Computed values

PtAu (R-3m) by EAM (force field) => volume per atom 17.1 Å^3/atom
α-Sn (Fd-3m) by PET-OMat-S (machine-learned potential) => volume per atom 36.8 Å^3/atom; vs lab value: volume 34.19 Å³/atom (diffraction)
AlBP2 (P-4m2) by PET-OMat-S (machine-learned potential) => volume per atom 16.0 Å^3/atom
Ta<sub>2</sub>ZnSi (Pmmm) by AM05 => volume per atom 15.2 Å^3/atom